At the GLLB-SC level, tetragonal PTO (space group P4mm) (+0.8% [110] uniaxial strain) shows a calculated band gap of 3.09 eV.
According to LDA, a sheet of InTe (+2% biaxial strain in its plane) has an energy relative to the unstrained cell of 5.932 meV/atom and a mean in-plane stress, positive in tension of 1.160 N/m.
At the r2SCAN level, Sn₂W (space group P6₂22) shows a volume of 19.5 Å³ per atom.
In the lab, Cs2LiS4V (Fddd) shows a = 5.832, b = 13.61, c = 24.177 Å (X-ray diffraction, on the paper's own axes). According to PBEsol, Cs₂LiS₄V (space group Fddd) has a lattice constant a of 5.805 Å, a lattice constant b of 13.63 Å, a lattice constant c of 24.03 Å, a density of 3.156 g/cm³, a mean distance to the nearest neighbour of 2.517 Å and a shortest distance from Cs to its first shell of neighbours of 3.510 Å.
According to r2SCAN, GeO₂TeTi (space group I4mm) (remark: doubtful: the gap is so narrow that the bands may be inverted) has a hole mass (harmonic mean over directions) of 0.636 m_e.
In the lab, unstrained CdS (hawleyite, F-43m) shows a refractive index of 2.5 (at 589 nm). In the lab, unstrained CdS (zincblende, F-43m) shows an electronic permittivity of 5.27. According to PBE, zinc-blende CdS (space group F-43m) (-1.5% biaxial strain in the (111) plane) (remark: doubtful) has a mean electronic relative permittivity of 6.343 and a long-wavelength refractive index (mean over directions) of 2.519.
At the r2SCAN level, Al₂STe (space group Fmmm) (keeping the Ga₂TeS lattice) shows a density of states within about 0.2 eV of the Fermi level of 0.099 states/eV per atom.
At the PBEsol level, HfNb₂W₂Zr (space group Imm2) shows a density of states within about 0.2 eV of the Fermi level of 0.903 states/eV per atom.
At the B3LYP level, F₂HfTe (space group P4/mmm) (under biaxial strain of -2% in the (001) plane) shows a calculated smallest direct gap of 0.848 eV.
According to LDA, CSi₄ (space group C2/m) has a density of states within about 0.2 eV of the Fermi level of 0.296 states/eV per atom.
At the PBE+D3(BJ) level, Bi₅SbSe₄Te₅ (space group Cm) (under biaxial strain of -1.2% in the (001) plane) shows a volume of 30.6 Å³ per atom.
According to PBEsol, Al₂AsSb (space group P4̄m2) (-1% [110] uniaxial strain) has a mean transverse strain of 0.338 %.
According to PBE, Fe₄MnNi₃Pt₂ (space group Pm) (+1% axial strain along [010] at fixed cross-section) has a density of states within about 0.2 eV of the Fermi level of 0.701 states/eV per atom, a spin polarisation near the Fermi level of -44.22 %, a largest spin moment on one atom of 3.393 μB, an energy relative to the unstrained cell of 1.025 meV/atom and a uniaxial stress, positive in tension of 2.853 GPa.
At the PBEsol level, BiNaSe₂ (space group R3̄m) (remark: without LO-TO splitting) shows a highest zone-center phonon frequency of 167 cm⁻¹.
At the PBEsol level, iron monoantimonide (space group P6₃/mmc) (NM calculation) shows a volume of 16.5 Å³ per atom.
At the MS2 level, rhenium dioxide (space group P4₂/mnm) shows a density of states within about 0.2 eV of the Fermi level of 0.627 states/eV per atom.
According to r2SCAN, CdMg₃Te₆Zn₂ (space group P3m1) has a mean electron effective mass of 0.14 electron masses.
According to PBE+D3(BJ), SSe₃W₂ (space group P3m1) (+1% [11̄00] uniaxial strain) has a mean transverse strain of -0.154 %.
According to PET-OMAD-S (machine-learned potential), HfN₃Zr₂ (space group P6̄m2) has a shear modulus (Hill average) of 147.6 GPa, a Young's modulus (Hill average) of 365.3 GPa, an elastic constant C11 of 437.2 GPa, an elastic constant C12 of 147.3 GPa, an elastic constant C13 of 116.1 GPa and an elastic constant C33 of 454.7 GPa.
According to HSE06@PBE, AlAs₂Ga₃Sb₂ (space group Pmm2) has a calculated smallest direct gap of 0.755 eV.
At the LDA level, Al₂BaHfO₆ (space group P4/mmm) shows a calculated band gap of 1.98 eV.
According to PBE, GeO2 (space group C2/c) (-0.8% biaxial strain in the (001) plane) (remark: doubtful) has a hole mass (harmonic mean over directions) of 5.990 m_e.
According to r2SCAN, MoS₄V (space group P3̄m1) (remark: doubtful: it includes the strain energy of another functional's geometry) has a formation energy of -1.01 eV per atom.
At the MACE-MPA-0 (machine-learned potential) level, Cd₂MgO₄Zn (space group Pm) (+1.6% (100) biaxial strain, out-of-plane dimension fixed) shows an energy relative to the unstrained cell of 5.299 meV/atom and a mean in-plane stress, positive in tension of 3.575 GPa.
At the HSE03 level, a 2D form of nickel(II) oxide (under an in-plane biaxial strain of -1.5%) (remark: doubtful: the cells may be in different spin or electronic states, so their differences needn't come from the stated change) shows a largest spin moment on one atom of 0.000 μB.
According to LDA, GeSi₇Sn₄ (space group Cm) (+2% axial strain along [010] at fixed cross-section) has a density of states within about 0.4 eV of the Fermi level of 0.099 states/eV per atom, an energy relative to the unstrained cell of 3.455 meV/atom and a uniaxial stress, positive in tension of 2.387 GPa.
At the MACE-MPA-0 (machine-learned potential) level, C₄GeSi₄Sn (space group P3m1) (under biaxial strain of -1% in the (101̄0) plane) shows a volume of 13.2 Å³ per atom.
According to PBE, AsGa₂In₂N₃ (space group Pm) (+0.75% [100] uniaxial strain) has a longest distance from N to its first shell of neighbours of 2.285 Å.
At the r2SCAN level, AlAs₂Ga (space group Pmn2₁) shows a hole mass (harmonic mean over directions) of 0.196 m_e.
According to PET-MAD-S 1.6 (machine-learned potential), CdZnO2 (space group Cm) (+0.5% uniaxial strain along [010]) has a volume of 13.8 Å³ per atom.
According to PET-OMat-S (machine-learned potential), CdPbSTe (space group P4/mmm) has a volume of 28.8 Å³ per atom.
At the PBEsol level, C₂GePb₂Sn (space group Imm2) shows a density of 8.164 g/cm³, a mean distance to the nearest neighbour of 2.298 Å, a lattice constant a of 3.900 Å, a lattice constant b of 11.68 Å, a lattice constant c of 5.622 Å and a mean distance from the Pb site to its 3 nearest neighbours of 2.337 Å.